DFT results

formula, space group, functional, cell volume per atom [Å^3/atom], measured
tetragonal K₂VO(P₂O₇), P4bm, r2SCAN meta-GGA, 14.3, volume = 14.28 Å³/atom (diffraction)